Calculated properties

At the PBE0@PBE level, Pb4Cd4S7Se [Cm] (+2.4% uniaxial strain along [001]) shows a calculated E$_g$ of 2.65 eV.
At the DFT (PBEsol) level, Mg2MoN2F [P-6m2] shows a calculated E$_g$ of 0.00 eV.
In the lab, unstrained Ba2ZrTiO6 (alloy, Pm-3m) shows a band gap of 3.3 eV (diffuse reflectance). At the DFT (PBE) level, Ba2ZrTiO6 [P4/mmm] (-1.5% uniaxial strain along [001]) shows a calculated E$_g$ of 1.73 eV.
At the HSEsol level, a sheet of GeSb$_2$Se$_4$ (uniaxially strained in-plane by -1%, normal to a shortest lattice vector) shows a calculated E$_g$ of 0.29 eV.
Measurements on ZrO2 (phase not stated) find a band gap of 5.8 eV (gate oxide). At the BLYP level, rutile-type ZrO$_2$ [P4$_2$/mnm, No. 136] shows a calculated E$_g$ of 3.35 eV.
In experiments on InSb (sphalerite, F-43m), the band gap is 0.18 eV (at Γ). According to HSE06+D4, beta-tin-type InSb [I$\bar{4}$m2, No. 119] has a calculated E$_g$ of 0.00 eV.
At the RPBE level, Cs$_2$AgSbI$_6$ [P4/mmm, No. 123] ((100) biaxial strain, ε = +2.4%) shows a calculated E$_g$ of 0.00 eV.
At the DFT (r2SCAN) level, GaAlBSb3 [C2221] shows a calculated E$_g$ of 0.76 eV.
According to HSE06@PBE, PbGe$_2$SiO$_8$ [P3m1, No. 156] has a calculated E$_g$ of 3.12 eV.
According to DFT (PBEsol), MgInS$_2$I [P2/m, No. 10] has a calculated E$_g$ of 0.96 eV.
In experiments on unstrained MgSiO3 (enstatite, Pbca), the band gap is 8.8 eV (300 K, normal-incidence specular reflectance). According to HSE06+D3(BJ)-ATM, akimotoite (MgSiO3) [R-3] (-1.5% biaxial strain in the (0001) plane) has a calculated E$_g$ of 8.37 eV.
At the DFT (PBE) level, LiCdAsO$_4$ [I$\bar{4}$, No. 82] (lattice parameters set to LiMnAsO$_4$ values) shows a calculated E$_g$ of 2.67 eV.
According to GFN1-xTB (tight binding), ordered W$_{0.5}$Mo$_{0.5}$S$_{1.75}$Te$_{0.25}$ [P3m1, No. 156] (+2.25% (0001) biaxial strain, out-of-plane dimension fixed) (remark: doubtful: so small a gap may close between the k-points) has a calculated E$_g$ of 0.09 eV.
According to PBE0@PBE, a sheet of MoS$_2$ has a calculated E$_g$ of 2.83 eV.
According to hybrid DFT (HSE06), Al4AsPTe3 [P-6m2] has a calculated E$_g$ of 0.00 eV.
According to HSE06@PBE, ordered W$_{0.5}$Mo$_{0.5}$S$_{1.5}$Se$_{0.5}$ [P3m1, No. 156] has a calculated E$_g$ of 1.20 eV.
At the DFT (PBE) level, NbTaAl4 [Imma] shows a calculated E$_g$ of 0.00 eV.
Experiment gives W0.5Mo0.5SSe (alloy, P63/mmc) an optical gap of 1.74 eV (nanostructure, UV-Vis absorbance). According to hybrid DFT (HSE06), ordered W$_{0.5}$Mo$_{0.5}$SSe [P$\bar{6}$m2, No. 187] has a calculated E$_g$ of 0.86 eV.
According to hybrid DFT (HSE06), LaLuTi$_2$O$_6$ [I$\bar{4}$2m, No. 121] has a calculated E$_g$ of 0.00 eV.
According to GW (G0W0@PBE), AlB2N3 [Fmm2] (at 1 GPa) has a calculated E$_g$ of 4.16 eV.
According to DFT (PBE), Hf$_3$CoRu$_2$B$_3$ [Amm2, No. 38] (+2% (100) biaxial strain, out-of-plane dimension fixed) has a calculated E$_g$ of 0.00 eV.
According to PBE+D3, ordered Ba$_{0.5}$Ca$_{0.5}$Mg$_2$As$_2$ [P2/m, No. 10] has a calculated E$_g$ of 1.22 eV.
In the lab, InP (P63mc) shows a band gap of 1.42 eV (nanostructure, 300 K, photoluminescence). At the PBE0 level, wurtzite InP [P6$_3$mc, No. 186] shows a calculated E$_g$ of 2.31 eV.
Experiment gives IrO2 (rutile, P42/mnm) a band gap of 0 eV (metallic, no gap). According to HSE03, pyrite-type IrO$_2$ has a calculated E$_g$ of 0.00 eV.